{"compound": "monoclinic CdCa₅O₆", "space_group": "C2/m", "system": "temperature: 300, grain: 20", "method": "Boltzmann equation in r²SCAN", "mean lattice thermal conductivity at 300 K by the Boltzmann equation in r2SCAN [W/(m K)]": 7.98, "lattice thermal conductivity in its worst direction at 300 K by the Boltzmann equation in r2SCAN [W/(m K)]": 7.05, "ratio of the best direction's lattice thermal conductivity to the worst's at 300 K by the Boltzmann equation in r2SCAN": 1.30, "mean width of the phonons, as a share of their frequency, at 300 K by the Boltzmann equation in r2SCAN [%]": 1.87, "mean lattice thermal conductivity in r2SCAN at 300 K in grains of 20 nm [W/(m K)]": 3.61}
{"compound": "antifluorite Mg₂Ge", "method": "Boltzmann equation in r²SCAN", "mean lattice thermal conductivity at 300 K by the Boltzmann equation in r2SCAN [W/(m K)]": 10.14, "lattice thermal conductivity in its worst direction at 300 K by the Boltzmann equation in r2SCAN [W/(m K)]": 10.14, "ratio of the best direction's lattice thermal conductivity to the worst's at 300 K by the Boltzmann equation in r2SCAN": 1.00, "mean width of the phonons, as a share of their frequency, at 300 K by the Boltzmann equation in r2SCAN [%]": 1.14, "share of the lattice thermal conductivity that is tunnelling between modes at 300 K by the Boltzmann equation in r2SCAN [%]": 2.10, "lab value": "thermal conductivity = 6.6 W/(m K) (300 K)"}
{"compound": "orthorhombic Be₂MgTe₃", "space_group": "Cmc2₁", "system": "temperature: 300", "method": "Boltzmann equation in r²SCAN", "mean lattice thermal conductivity at 300 K by the Boltzmann equation in r2SCAN [W/(m K)]": 17.07, "lattice thermal conductivity in r2SCAN at 300 K in the worst direction [W/(m K)]": 15.6, "ratio of the best direction's lattice thermal conductivity to the worst's at 300 K by the Boltzmann equation in r2SCAN": 1.18, "mean width of the phonons, as a share of their frequency, at 300 K by the Boltzmann equation in r2SCAN [%]": 0.56, "share of the lattice thermal conductivity that is tunnelling between modes at 300 K by the Boltzmann equation in r2SCAN [%]": 0.47}
{"compound": "cubic MgTe", "space_group": "F4̄3m", "system": "temperature: 300", "method": "Boltzmann equation in r²SCAN", "mean lattice thermal conductivity at 300 K by the Boltzmann equation in r2SCAN [W/(m K)]": 18.07, "lattice thermal conductivity in its worst direction at 300 K by the Boltzmann equation in r2SCAN [W/(m K)]": 18.07, "ratio of the best direction's lattice thermal conductivity to the worst's at 300 K by the Boltzmann equation in r2SCAN": 1.00, "mean width of the phonons, as a share of their frequency, at 300 K by the Boltzmann equation in r2SCAN [%]": 0.78, "share of the lattice thermal conductivity that is tunnelling between modes at 300 K by the Boltzmann equation in r2SCAN [%]": 0.63}
{"compound": "tetragonal Cd₂SiS₄", "space_group": "I4̄", "system": "temperature: 300", "method": "Boltzmann equation in r²SCAN+rVV10", "mean lattice thermal conductivity at 300 K by the Boltzmann equation in r2SCAN [W/(m K)]": 4.72, "lattice thermal conductivity in its worst direction at 300 K by the Boltzmann equation in r2SCAN [W/(m K)]": 3.73, "ratio of the best direction's lattice thermal conductivity to the worst's at 300 K by the Boltzmann equation in r2SCAN": 1.39, "mean width of the phonons, as a share of their frequency, at 300 K by the Boltzmann equation in r2SCAN [%]": 1.87, "share of the lattice thermal conductivity that is tunnelling between modes at 300 K by the Boltzmann equation in r2SCAN [%]": 1.55}
{"compound": "stannite-type ZnCu₂GeS₄", "system": "temperature: 300", "method": "Boltzmann equation in r²SCAN", "mean lattice thermal conductivity at 300 K by the Boltzmann equation in r2SCAN [W/(m K)]": 9.48, "lattice thermal conductivity in its worst direction at 300 K by the Boltzmann equation in r2SCAN [W/(m K)]": 8.86, "ratio of the best direction's lattice thermal conductivity to the worst's at 300 K by the Boltzmann equation in r2SCAN": 1.11, "mean width of the phonons, as a share of their frequency, at 300 K by the Boltzmann equation in r2SCAN [%]": 2.37, "share of the lattice thermal conductivity that is tunnelling between modes at 300 K by the Boltzmann equation in r2SCAN [%]": 1.66}
{"compound": "monoclinic VZrO₄", "space_group": "C2/c", "system": "temperature: 300", "method": "Boltzmann equation in r²SCAN", "remark": "without scattering by spins", "mean lattice thermal conductivity at 300 K by the Boltzmann equation in r2SCAN [W/(m K)]": 8.18, "lattice thermal conductivity in r2SCAN at 300 K in the worst direction [W/(m K)]": 6.62, "ratio of the best direction's lattice thermal conductivity to the worst's at 300 K by the Boltzmann equation in r2SCAN": 1.44}
{"compound": "trigonal Ge₅Te₆", "space_group": "P3̄m1", "system": "temperature: 300, grain: 20", "method": "Boltzmann equation in r²SCAN+rVV10", "remark": "without scattering by electrons; metallic, and in good metals electrons carry most of the heat; the lattice part leaves out scattering by electrons, so may be too high", "mean lattice thermal conductivity at 300 K by the Boltzmann equation in r2SCAN [W/(m K)]": 1.71, "mean lattice thermal conductivity in r2SCAN with dispersion forces at 300 K in grains of 20 nm [W/(m K)]": 1.16}
{"compound": "stannite-type SnZnAg₂S₄", "system": "temperature: 300", "method": "Boltzmann equation in r²SCAN", "mean lattice thermal conductivity at 300 K by the Boltzmann equation in r2SCAN [W/(m K)]": 1.32, "lattice thermal conductivity in its worst direction at 300 K by the Boltzmann equation in r2SCAN [W/(m K)]": 0.77, "ratio of the best direction's lattice thermal conductivity to the worst's at 300 K by the Boltzmann equation in r2SCAN": 2.07, "mean width of the phonons, as a share of their frequency, at 300 K by the Boltzmann equation in r2SCAN [%]": 4.05, "share of the lattice thermal conductivity that is tunnelling between modes at 300 K by the Boltzmann equation in r2SCAN [%]": 9.52}
{"compound": "2H-SiC", "space_group": "P6₃mc", "system": "temperature: 300", "method": "Boltzmann equation in r²SCAN", "mean lattice thermal conductivity at 300 K by the Boltzmann equation in r2SCAN [W/(m K)]": 477.10, "lattice thermal conductivity in its worst direction at 300 K by the Boltzmann equation in r2SCAN [W/(m K)]": 428.65, "ratio of the best direction's lattice thermal conductivity to the worst's at 300 K by the Boltzmann equation in r2SCAN": 1.17, "mean width of the phonons, as a share of their frequency, at 300 K by the Boltzmann equation in r2SCAN [%]": 0.13, "share of the lattice thermal conductivity that is tunnelling between modes at 300 K by the Boltzmann equation in r2SCAN [%]": 0.01, "lab value": "SiC (4H, P63mc): thermal conductivity = 4.9 W/(cm K), or 490 W/(m K) (300 K)"}
{"compound": "AlGdO₃ perovskite", "space_group": "Pnma", "system": "temperature: 300, grain: 20", "method": "Boltzmann equation in r²SCAN", "remark": "without scattering by spins", "mean lattice thermal conductivity at 300 K by the Boltzmann equation in r2SCAN [W/(m K)]": 9.92, "lattice thermal conductivity in its worst direction at 300 K by the Boltzmann equation in r2SCAN [W/(m K)]": 8.69, "ratio of the best direction's lattice thermal conductivity to the worst's at 300 K by the Boltzmann equation in r2SCAN": 1.27, "mean lattice thermal conductivity in r2SCAN at 300 K in grains of 20 nm [W/(m K)]": 3.79}
{"compound": "orthorhombic Cu₂SiS₃", "space_group": "Cmc2₁", "system": "temperature: 300, grain: 30", "method": "Boltzmann equation in r²SCAN+rVV10", "mean lattice thermal conductivity at 300 K by the Boltzmann equation in r2SCAN [W/(m K)]": 6.49, "lattice thermal conductivity in its worst direction at 300 K by the Boltzmann equation in r2SCAN [W/(m K)]": 6.25, "ratio of the best direction's lattice thermal conductivity to the worst's at 300 K by the Boltzmann equation in r2SCAN": 1.11, "mean width of the phonons, as a share of their frequency, at 300 K by the Boltzmann equation in r2SCAN [%]": 2.60, "share of the lattice thermal conductivity that is tunnelling between modes at 300 K by the Boltzmann equation in r2SCAN [%]": 2.00, "mean lattice thermal conductivity in grains of 30 nm at 300 K by the Boltzmann equation in r2SCAN [W/(m K)]": 1.40, "lab value": "thermal conductivity = 2.3 W/(m K) (high-temperature allotrope, polycrystal, 298 K)"}
{"compound": "IrPSe4", "space_group": "P2/m", "system": "temperature: 300", "method": "Boltzmann equation in r²SCAN+rVV10", "mean lattice thermal conductivity at 300 K by the Boltzmann equation in r2SCAN [W/(m K)]": 15.66, "lattice thermal conductivity in r2SCAN with dispersion forces at 300 K in the worst direction [W/(m K)]": 2.015, "ratio of the best direction's lattice thermal conductivity to the worst's at 300 K by the Boltzmann equation in r2SCAN": 11.43, "mean width of the phonons, as a share of their frequency, in r2SCAN with dispersion forces at 300 K [%]": 1.2, "share of the lattice thermal conductivity that is tunnelling between modes at 300 K by the Boltzmann equation in r2SCAN [%]": 0.73}
{"compound": "rhombohedral MgCN₂", "space_group": "R3̄m", "system": "temperature: 300", "method": "Boltzmann equation in r²SCAN", "mean lattice thermal conductivity at 300 K by the Boltzmann equation in r2SCAN [W/(m K)]": 24.88, "lattice thermal conductivity in its worst direction at 300 K by the Boltzmann equation in r2SCAN [W/(m K)]": 23.19, "ratio of the best direction's lattice thermal conductivity to the worst's at 300 K by the Boltzmann equation in r2SCAN": 1.22, "mean width of the phonons, as a share of their frequency, at 300 K by the Boltzmann equation in r2SCAN [%]": 1.11, "share of the lattice thermal conductivity that is tunnelling between modes at 300 K by the Boltzmann equation in r2SCAN [%]": 0.99}
{"compound": "tetragonal GaMnCuS₃", "space_group": "I4̄2d", "system": "temperature: 300", "method": "Boltzmann equation in r²SCAN", "remark": "without scattering by spins", "mean lattice thermal conductivity at 300 K by the Boltzmann equation in r2SCAN [W/(m K)]": 7.08, "lattice thermal conductivity in its worst direction at 300 K by the Boltzmann equation in r2SCAN [W/(m K)]": 5.76, "ratio of the best direction's lattice thermal conductivity to the worst's at 300 K by the Boltzmann equation in r2SCAN": 1.34}
{"compound": "orthorhombic ZnHg₂Te₃", "space_group": "Imm2", "system": "temperature: 300", "method": "Boltzmann equation in r²SCAN+rVV10", "mean lattice thermal conductivity at 300 K by the Boltzmann equation in r2SCAN [W/(m K)]": 0.80, "lattice thermal conductivity in its worst direction at 300 K by the Boltzmann equation in r2SCAN [W/(m K)]": 0.67, "ratio of the best direction's lattice thermal conductivity to the worst's at 300 K by the Boltzmann equation in r2SCAN": 1.40, "mean width of the phonons, as a share of their frequency, in r2SCAN with dispersion forces at 300 K [%]": 5.9, "share of the lattice thermal conductivity that is tunnelling between modes in r2SCAN with dispersion forces at 300 K [%]": 9.65}
{"compound": "pseudobrookite Ti₂MgO₅", "system": "temperature: 300", "method": "Boltzmann equation in r²SCAN", "mean lattice thermal conductivity at 300 K by the Boltzmann equation in r2SCAN [W/(m K)]": 9.94, "lattice thermal conductivity in its worst direction at 300 K by the Boltzmann equation in r2SCAN [W/(m K)]": 9.30, "ratio of the best direction's lattice thermal conductivity to the worst's at 300 K by the Boltzmann equation in r2SCAN": 1.17, "mean width of the phonons, as a share of their frequency, at 300 K by the Boltzmann equation in r2SCAN [%]": 2.88, "share of the lattice thermal conductivity that is tunnelling between modes at 300 K by the Boltzmann equation in r2SCAN [%]": 7.15}
{"compound": "kesterite-type ZnCu₂SiTe₄", "system": "temperature: 300", "method": "Boltzmann equation in r²SCAN+rVV10", "mean lattice thermal conductivity at 300 K by the Boltzmann equation in r2SCAN [W/(m K)]": 8.70, "lattice thermal conductivity in its worst direction at 300 K by the Boltzmann equation in r2SCAN [W/(m K)]": 8.46, "ratio of the best direction's lattice thermal conductivity to the worst's at 300 K by the Boltzmann equation in r2SCAN": 1.04, "mean width of the phonons, as a share of their frequency, at 300 K by the Boltzmann equation in r2SCAN [%]": 1.08, "share of the lattice thermal conductivity that is tunnelling between modes at 300 K by the Boltzmann equation in r2SCAN [%]": 0.94}
{"compound": "orthorhombic ordered Mg₀.₂₅Cd₀.₇₅S", "space_group": "Pmn2₁", "system": "temperature: 300", "method": "Boltzmann equation in r²SCAN+rVV10", "mean lattice thermal conductivity at 300 K by the Boltzmann equation in r2SCAN [W/(m K)]": 5.80, "lattice thermal conductivity in its worst direction at 300 K by the Boltzmann equation in r2SCAN [W/(m K)]": 5.50, "ratio of the best direction's lattice thermal conductivity to the worst's at 300 K by the Boltzmann equation in r2SCAN": 1.11, "mean width of the phonons, as a share of their frequency, in r2SCAN with dispersion forces at 300 K [%]": 1.3}
{"compound": "tetragonal BiLaSe", "space_group": "P4/nmm", "system": "temperature: 300, grain: 20", "method": "Boltzmann equation in r²SCAN", "remark": "without scattering by electrons", "mean lattice thermal conductivity at 300 K by the Boltzmann equation in r2SCAN [W/(m K)]": 3.93, "lattice thermal conductivity in its worst direction at 300 K by the Boltzmann equation in r2SCAN [W/(m K)]": 1.41, "ratio of the best direction's lattice thermal conductivity to the worst's at 300 K by the Boltzmann equation in r2SCAN": 3.78, "mean lattice thermal conductivity in r2SCAN at 300 K in grains of 20 nm [W/(m K)]": 2.12}
{"compound": "tetragonal V₈O", "space_group": "I4/mmm", "system": "temperature: 300", "method": "Boltzmann equation in r²SCAN", "remark": "without scattering by electrons; metallic, and in good metals electrons carry most of the heat; the lattice part leaves out scattering by electrons, so may be too high", "mean lattice thermal conductivity at 300 K by the Boltzmann equation in r2SCAN [W/(m K)]": 43.05, "lattice thermal conductivity in r2SCAN at 300 K in the worst direction [W/(m K)]": 41.35, "ratio of the best direction's lattice thermal conductivity to the worst's at 300 K by the Boltzmann equation in r2SCAN": 1.06}
{"compound": "triclinic WYN₂", "space_group": "P1̄", "system": "temperature: 300, grain: 20", "method": "Boltzmann equation in r²SCAN+rVV10", "mean lattice thermal conductivity at 300 K by the Boltzmann equation in r2SCAN [W/(m K)]": 14.87, "lattice thermal conductivity in its worst direction at 300 K by the Boltzmann equation in r2SCAN [W/(m K)]": 13.13, "ratio of the best direction's lattice thermal conductivity to the worst's at 300 K by the Boltzmann equation in r2SCAN": 1.33, "mean width of the phonons, as a share of their frequency, at 300 K by the Boltzmann equation in r2SCAN [%]": 0.62, "share of the lattice thermal conductivity that is tunnelling between modes at 300 K by the Boltzmann equation in r2SCAN [%]": 1.07, "mean lattice thermal conductivity in r2SCAN with dispersion forces at 300 K in grains of 20 nm [W/(m K)]": 5.05}
{"compound": "orthorhombic Mg₂BaO₃", "space_group": "Cmc2₁", "system": "temperature: 300", "method": "Boltzmann equation in r²SCAN", "mean lattice thermal conductivity at 300 K by the Boltzmann equation in r2SCAN [W/(m K)]": 5.60, "lattice thermal conductivity in r2SCAN at 300 K in the worst direction [W/(m K)]": 5.14, "ratio of the best direction's lattice thermal conductivity to the worst's at 300 K by the Boltzmann equation in r2SCAN": 1.25, "mean width of the phonons, as a share of their frequency, at 300 K by the Boltzmann equation in r2SCAN [%]": 2.01, "share of the lattice thermal conductivity that is tunnelling between modes at 300 K by the Boltzmann equation in r2SCAN [%]": 7.97}
{"compound": "triclinic MoInO₃", "space_group": "P1̄", "system": "temperature: 300", "method": "Boltzmann equation in r²SCAN", "remark": "without scattering by spins", "mean lattice thermal conductivity at 300 K by the Boltzmann equation in r2SCAN [W/(m K)]": 3.37, "lattice thermal conductivity in its worst direction at 300 K by the Boltzmann equation in r2SCAN [W/(m K)]": 2.46, "ratio of the best direction's lattice thermal conductivity to the worst's at 300 K by the Boltzmann equation in r2SCAN": 1.63}
{"compound": "wolframite-type TaGaO₄", "system": "temperature: 300", "method": "Boltzmann equation in r²SCAN", "mean lattice thermal conductivity at 300 K by the Boltzmann equation in r2SCAN [W/(m K)]": 9.52, "lattice thermal conductivity in r2SCAN at 300 K in the worst direction [W/(m K)]": 6.82, "ratio of the lattice thermal conductivity in r2SCAN at 300 K in the best direction to that in the worst": 1.73, "mean width of the phonons, as a share of their frequency, in r2SCAN at 300 K [%]": 1.8, "share of the lattice thermal conductivity that is tunnelling between modes at 300 K by the Boltzmann equation in r2SCAN [%]": 4.80}
{"compound": "wakefieldite (VYO₄)", "system": "temperature: 300", "method": "Boltzmann equation in r²SCAN", "mean lattice thermal conductivity at 300 K by the Boltzmann equation in r2SCAN [W/(m K)]": 9.13, "lattice thermal conductivity in its worst direction at 300 K by the Boltzmann equation in r2SCAN [W/(m K)]": 8.04, "ratio of the best direction's lattice thermal conductivity to the worst's at 300 K by the Boltzmann equation in r2SCAN": 1.41, "mean width of the phonons, as a share of their frequency, at 300 K by the Boltzmann equation in r2SCAN [%]": 1.89, "share of the lattice thermal conductivity that is tunnelling between modes at 300 K by the Boltzmann equation in r2SCAN [%]": 5.04, "lab value": "thermal conductivity = 8.9 W/(m K) (in the basal plane, 295 K, quasi-one-dimensional flash method)"}
{"compound": "orthorhombic PtK₂S₂", "space_group": "Immm", "system": "temperature: 300", "method": "Boltzmann equation in r²SCAN+rVV10", "mean lattice thermal conductivity at 300 K by the Boltzmann equation in r2SCAN [W/(m K)]": 4.32, "lattice thermal conductivity in its worst direction at 300 K by the Boltzmann equation in r2SCAN [W/(m K)]": 2.12, "ratio of the best direction's lattice thermal conductivity to the worst's at 300 K by the Boltzmann equation in r2SCAN": 4.08, "mean width of the phonons, as a share of their frequency, at 300 K by the Boltzmann equation in r2SCAN [%]": 1.90, "share of the lattice thermal conductivity that is tunnelling between modes at 300 K by the Boltzmann equation in r2SCAN [%]": 2.22}
{"compound": "orthorhombic Ga₂MgSiN₄", "space_group": "Pmn2₁", "system": "temperature: 300, grain: 20", "method": "Boltzmann equation in r²SCAN", "mean lattice thermal conductivity at 300 K by the Boltzmann equation in r2SCAN [W/(m K)]": 76.62, "lattice thermal conductivity in its worst direction at 300 K by the Boltzmann equation in r2SCAN [W/(m K)]": 71.41, "ratio of the best direction's lattice thermal conductivity to the worst's at 300 K by the Boltzmann equation in r2SCAN": 1.13, "mean width of the phonons, as a share of their frequency, at 300 K by the Boltzmann equation in r2SCAN [%]": 0.41, "share of the lattice thermal conductivity that is tunnelling between modes at 300 K by the Boltzmann equation in r2SCAN [%]": 0.22, "mean lattice thermal conductivity in r2SCAN at 300 K in grains of 20 nm [W/(m K)]": 8.58}
{"compound": "rhombohedral Ga₄ZnSb₄Te", "space_group": "R3m", "system": "temperature: 300, grain: 20", "method": "Boltzmann equation in r²SCAN+rVV10", "mean lattice thermal conductivity at 300 K by the Boltzmann equation in r2SCAN [W/(m K)]": 17.91, "lattice thermal conductivity in its worst direction at 300 K by the Boltzmann equation in r2SCAN [W/(m K)]": 15.39, "ratio of the best direction's lattice thermal conductivity to the worst's at 300 K by the Boltzmann equation in r2SCAN": 1.25, "mean width of the phonons, as a share of their frequency, at 300 K by the Boltzmann equation in r2SCAN [%]": 0.60, "share of the lattice thermal conductivity that is tunnelling between modes at 300 K by the Boltzmann equation in r2SCAN [%]": 0.66, "mean lattice thermal conductivity in r2SCAN with dispersion forces at 300 K in grains of 20 nm [W/(m K)]": 3.41}
{"compound": "tetragonal In₂SiTe", "space_group": "I4̄2d", "system": "temperature: 300", "method": "Boltzmann equation in r²SCAN+rVV10", "mean lattice thermal conductivity at 300 K by the Boltzmann equation in r2SCAN [W/(m K)]": 6.10, "lattice thermal conductivity in its worst direction at 300 K by the Boltzmann equation in r2SCAN [W/(m K)]": 5.39, "ratio of the best direction's lattice thermal conductivity to the worst's at 300 K by the Boltzmann equation in r2SCAN": 1.20, "mean width of the phonons, as a share of their frequency, at 300 K by the Boltzmann equation in r2SCAN [%]": 0.80, "share of the lattice thermal conductivity that is tunnelling between modes at 300 K by the Boltzmann equation in r2SCAN [%]": 1.00}
{"compound": "orthorhombic InZnAsSe", "space_group": "Pmn2₁", "system": "temperature: 300", "method": "Boltzmann equation in r²SCAN", "mean lattice thermal conductivity at 300 K by the Boltzmann equation in r2SCAN [W/(m K)]": 9.87, "lattice thermal conductivity in its worst direction at 300 K by the Boltzmann equation in r2SCAN [W/(m K)]": 9.25, "ratio of the best direction's lattice thermal conductivity to the worst's at 300 K by the Boltzmann equation in r2SCAN": 1.12, "mean width of the phonons, as a share of their frequency, at 300 K by the Boltzmann equation in r2SCAN [%]": 1.23, "share of the lattice thermal conductivity that is tunnelling between modes at 300 K by the Boltzmann equation in r2SCAN [%]": 0.99}
{"compound": "InGeTe3", "space_group": "R-3", "system": "temperature: 300", "method": "Boltzmann equation in r²SCAN+rVV10", "mean lattice thermal conductivity at 300 K by the Boltzmann equation in r2SCAN [W/(m K)]": 1.75, "lattice thermal conductivity in its worst direction at 300 K by the Boltzmann equation in r2SCAN [W/(m K)]": 0.72, "ratio of the best direction's lattice thermal conductivity to the worst's at 300 K by the Boltzmann equation in r2SCAN": 3.18, "mean width of the phonons, as a share of their frequency, in r2SCAN with dispersion forces at 300 K [%]": 2.6, "share of the lattice thermal conductivity that is tunnelling between modes in r2SCAN with dispersion forces at 300 K [%]": 5.78, "lab value": "thermal conductivity = 0.78 W/(m K) (polycrystal, 295 K, laser flash with Dulong-Petit heat capacity)"}